Ca2ZrSnO6 in Pmm2 / DFT-PBEsol / volume: 14 Å³ per atom
Pd₂As in No. 36, +1.5% (001) biaxial strain / SevenNet-0 (machine-learned potential) / volume: 16 Å³ per atom [experimental value: unstrained Pd2As (Cmc21): volume 14.98 Å³/atom (diffraction)]
SnSi₂Ge₃ in No. 119, +2% (001) biaxial strain / DFT (LDA) / volume: 23 Å³ per atom
NiCoB in No. 46 / DFT-PBEsol / volume: 8 Å³ per atom
ScAlN₂ in No. 12 / PET-MAD-S 1.6+D3(BJ) (machine-learned potential) / volume: 10 Å³ per atom
NaCl-type SnAs / PET-OMat-S (machine-learned potential) / volume: 24 Å³ per atom
Ca2FeMoSb4 in P-4m2, at 6 GPa / DFT-r2SCAN / volume: 23 Å³ per atom
rutile HfO₂ / WC / volume: 12 Å³ per atom [experimental value: HfO2 (P21/c): volume 11.53 Å³/atom (diffraction)]
cubic ZrO2 in Fm-3m / DFT (LDA) / volume: 11 Å³ per atom [experimental value: volume 10.99 Å³/atom (diffraction)]
In5AlP5As in P3m1 / DFT-r2SCAN / volume: 25 Å³ per atom
Ga₃BAs₃Sb in No. 8 / PBE+D3(BJ) / volume: 22 Å³ per atom
trigonal ZrLi₂F₆, -1% (0001) biaxial strain / CHGNet 0.3.0 (machine-learned potential) / volume: 12 Å³ per atom [experimental value: unstrained ZrLi2F6 (P-31m): volume 11.09 Å³/atom (diffraction)]
Ir₂AgNi in No. 99 / DFT-PBEsol / volume: 14 Å³ per atom
In₃P₂As in No. 21 / GFN1-xTB (tight binding) / volume: 27 Å³ per atom
Pb₄AuCo in No. 97 / DFT-PBE / volume: 25 Å³ per atom
MgSnO₂ in No. 39 / rev-vdW-DF2 / volume: 13 Å³ per atom